Calculated properties

zinc-blende FeN
functional: GGA-PBEsol
V/N: 9.1 Å3/atom
experiment: volume 9.99 Å³/atom (diffraction)

RuSi (F-43m)
functional: GGA-PBE
V/N: 18.8 Å3/atom

GaInCu2O4 (P-3m1, #164), under biaxial strain of +2.4% in the (10-10) plane
functional: GGA-PBE
V/N: 13.1 Å3/atom

Ge7Si3 (R3m)
functional: Tersoff (force field)
V/N: 21.8 Å3/atom

BiNbLi2O6 (R3, #146)
functional: GGA-PBE
V/N: 12.3 Å3/atom

Al3SbAs2 (P3m1, #156), under biaxial strain of -3% in the (0001) plane
functional: MACE-MPA-0 (machine-learned potential)
V/N: 24.3 Å3/atom

Cd3SeTe2 (I-4m2, #119), P = 1.5 GPa
functional: GGA-PBEsol
V/N: 31.2 Å3/atom

HgCdCs2F6 (Fm-3m, #225)
functional: GGA-PBE
V/N: 19.7 Å3/atom

Cu3InO2 (P2, #3)
functional: GGA-PBE
V/N: 16.2 Å3/atom

ordered Si0.5Ge0.5 (P3m1, #156)
functional: GFN1-xTB (tight binding)
V/N: 23.1 Å3/atom

ordered Ta0.5Nb0.5Co2 (F-43m, #216), +1% strain applied along the [001] axis
functional: PET-OMat-S (machine-learned potential)
V/N: 12.7 Å3/atom

Rh2S3 (R-3c, #167), P = 1.5 GPa
functional: r²SCAN
V/N: 16.3 Å3/atom
experiment: Rh2S3 (Pbcn) at ambient pressure: volume 15.54 Å³/atom (diffraction)

ScBN2 (Cm, #8), under biaxial strain of -1% in the (001) plane
functional: GGA-PBE
V/N: 9.7 Å3/atom

WZrGe2Si2 (Amm2)
functional: r²SCAN
V/N: 15.6 Å3/atom

TiSiO4 (C2, #5), under biaxial strain of -1% in the (001) plane
functional: rigid-ion Morse (force field)
V/N: 19.3 Å3/atom

AlGaAu (F-43m, #216)
functional: SevenNet-l3i5 (machine-learned potential)
V/N: 19.2 Å3/atom

Sn5In2 (C2/m, #12), +2% strain applied along the [100] axis
functional: GGA-PBE
V/N: 28.2 Å3/atom

ordered Ta0.5Nb0.5C (R-3m, #166), under biaxial strain of +3% in the (0001) plane
functional: r²SCAN+D3(BJ)
V/N: 11.5 Å3/atom

Ag2IBr (P4/mmm)
functional: r²SCAN
V/N: 26.7 Å3/atom

LaScNb2O8 (I-4), -1.5% uniaxial strain along [001]
functional: GGA-PBEsol
V/N: 12.1 Å3/atom

FeNi3 (R-3m, #166), under biaxial strain of +1.5% in the (0001) plane
functional: PET-OMat-S (machine-learned potential)
V/N: 11.2 Å3/atom
experiment: unstrained FeNi3 (Pm-3m): volume 11.14 Å³/atom (diffraction)

antiperovskite ZnCNi3, under biaxial strain of +3% in the (001) plane
functional: DFT-LDA
V/N: 10.4 Å3/atom

Cu5Au3Sb8 (P-3m1, #164), under biaxial strain of -1% in the (0001) plane
functional: r²SCAN
V/N: 20.7 Å3/atom

AlCo2Ti (P4/mmm, #123), -4.5% strain applied along the [001] axis
functional: EAM (force field)
remark: doubtful: it relaxed to a cell whose proportions differ from the given one's by over 8%
V/N: 13.9 Å3/atom